Simulation summary

GAM predicts that triclinic ordered Cd₀.₃₇₅Hg₀.₆₂₅O in P1 (at 6 GPa) has a calculated direct band gap of 0.731 eV. r2SCAN meta-GGA predicts that Pb3Te2Br2 in C2/m has a calculated direct band gap of 1.444 eV. HSE06 hybrid DFT predicts that monoclinic C₆H₁₆I₂N₂Pd in C2/c (at 1 GPa) has a calculated direct band gap of 2.642 eV and a reciprocal of the direction-averaged inverse hole effective mass of 1.747 m0. HSE12 gives monoclinic C₁₄H₈Se₂ in P2₁/c (keeping the C₁₄H₈S₂ lattice) a calculated direct band gap of 3.258 eV and a reciprocal of the direction-averaged inverse hole effective mass of 3.615 m0. r2SCAN+rVV10 predicts that rhombohedral SnGe₄Se₄Te in R3m has a calculated direct band gap of 0.472 eV. HSE06 hybrid DFT predicts that monoclinic AgCNS ([100]–[010] shear strain: +4.5%) has a calculated direct band gap of 3.817 eV. HSE06+D3 predicts that rhombohedral SiCl₃ in R3̄ (at 1 GPa) has a calculated direct band gap of 6.499 eV and a median energy of optical transitions of 11.20 eV. SCAN+rVV10 predicts that YInCO in R-3m has a calculated direct band gap of 0.761 eV. r2SCAN0 gives orthorhombic C₅BCl₂MnO₅ in Fdd2 (at 1 GPa) a calculated direct band gap of 6.057 eV. HSE06 hybrid DFT predicts that tetragonal CsCuC₂ in P4/mmm has a calculated direct band gap of 2.976 eV and a median energy of optical transitions of 8.446 eV. M06-2X predicts that Rb2K2MgP2 in R-3m has a calculated direct band gap of 2.776 eV. SCAN predicts that monoclinic BiAs₂InSe₂Te₄ in Pm has a calculated direct band gap of 0.279 eV. DFT (PBEsol) predicts that an atomically thin sheet of ScGeBiTe₄ (under an in-plane biaxial strain of +1.5%) has a calculated direct band gap of 0.854 eV. HSE06+D3 gives monoclinic Te₂PtS₆ in C2/m a calculated direct band gap of 1.538 eV. evGW0@r2SCAN gives trigonal ordered InTe₀.₅Se₀.₅ in P3m1 a calculated direct band gap of 1.013 eV. r2SCAN+D3(BJ) gives carbon dioxide-III (at 2 GPa) a calculated direct band gap of 8.150 eV. GW (G₀W₀@HSE06) predicts that K3AlF6 in I4/m has a calculated direct band gap of 11.26 eV. DFT (PBEsol) predicts that tetragonal germanium diselenide in P4₁2₁2 ([100]–[001] shear strain: +3%) has a calculated direct band gap of 1.335 eV. In experiments on unstrained GeSe2 (P21/c), the band gap is 2.5 eV (crystalline). DD-r2SCANH gives rock-salt CaO in Fm-3m a calculated direct band gap of 6.943 eV. As measured, CaO (Fm-3m) has a smallest direct gap of 6.88 eV (NaCl type, single crystal, 2 K, direct gap at X point). evGW0@r2SCAN gives monoclinic Hf₂ZrTiO₈ in C2/m ((001) in-plane biaxial strain of +1.5%, no out-of-plane cell relaxation) a calculated direct band gap of 4.655 eV. DFT (PBEsol) predicts that NaGaS2 in I-42d (on the lattice of AgGaS2) has a calculated direct band gap of 3.186 eV. r2SCAN+rVV10 gives monoclinic gold(III) chloride in P2₁/c a calculated direct band gap of 1.482 eV. DFT (PBEsol) predicts that Hg3Be5S7Se in P3m1 (+2.4% biaxial strain in the (10-10) plane, other dimensions held) has a calculated direct band gap of 0.189 eV. sX-LDA gives chalcopyrite copper aluminum disulfide ([100]–[001] shear strain: +2.25%) a calculated direct band gap of 3.236 eV. When unstrained CuAlS2 (chalcopyrite, I-42d) is measured, the band gap is 3.49 eV. HSE06@PBE predicts that NaCaHfNbO6 in F-43m has a calculated direct band gap of 4.439 eV. r2SCAN0 predicts that monoclinic silicon diselenide in C2/c has a calculated direct band gap of 2.639 eV. DD-r2SCANH predicts that rhombohedral COSe in R3m ((101̄0) in-plane biaxial strain of +4.5%, no out-of-plane cell relaxation) has a calculated direct band gap of 7.920 eV. DD-r2SCANH gives trigonal BaHfAs₂O₈ in P3̄m1 a calculated direct band gap of 7.583 eV. HSE06 hybrid DFT predicts that rhombohedral silver gallium sulfide in R3̄m ([112̄0]–[11̄00] shear strain: +0.75%) has a calculated direct band gap of 2.304 eV, a ΔE vs. the undeformed cell of 0.118 meV per atom and a shearing stress (τ) of 0.245 GPa. Experimentally, unstrained AgGaS2 (I-42d) has a band gap of 2.75 eV (298 K). r2SCAN meta-GGA gives chalcopyrite magnesium silicon arsenide in I4̄2d a calculated direct band gap of 1.522 eV. Experiment gives it a band gap of 1.83 eV. HSE06 hybrid DFT gives Sr2Li2TiSe5 in C2/m a calculated direct band gap of 1.113 eV. HSE03 gives trigonal Pb₅SnS₅Te in P3m1 (under biaxial strain of -1% in the (0001) plane) a calculated direct band gap of 0.799 eV.